Computed values

formula, symmetry, system, functional, remark, result, measured
trigonal MgZnO₂, "P3m1, No. 156", "P3m1-ordered, unlike-pair fraction 38%", DFT-PBE, -, ρ 4.120 g/cm3; average nearest-neighbour interatomic distance 1.996 Å; lattice parameter a 3.300 Å; cell parameter along the c axis 20.80 Å, -
trigonal CdHgTe₂, "P3m1, No. 156", -0.5% [112̄0] uniaxial strain, DFT-PBEsol, -, average transverse strain 0.179 %, -
Pd3PtGe2Si2, Pm, -0.5% uniaxial strain along [100], DFT-PBEsol, -, maximum first-shell bond length around germanium 2.890 Å; average transverse strain 0.195 %, -
rhombohedral Mg₅S₂Se₂Te, "R3m, No. 160", -, RPBE, -, E_f -1.21 eV per atom, -
Na2CoHfO4, C2/m, -, DFT-PBEsol, -, average volume per atom 11.3 A^3/atom, -
wurtzite boron phosphide, "P6₃mc, No. 186", "biaxial ε_∥ = +2%, (0001) plane", HSE06@PBE, -, calculated lowest direct band-gap energy E_dir 3.462 eV, "BP (F-43m): smallest direct gap 4.25 eV (film, photo- and electroreflectance)"
WC-type zirconium monotelluride, -, "biaxial ε_∥ = -0.75%, (0001) plane", DFT (LDA), doubtful, density of states within about 0.2 eV of the Fermi energy 0.133 states/eV per atom, -
rhombohedral IrNi₃Si₈, "R3̄m, No. 166", "biaxial ε_∥ = -2.4%, (0001) plane", GFN1-xTB (tight binding), doubtful: it relaxed to a cell whose proportions differ from the given one's by over 8%, average volume per atom 17.1 A^3/atom, -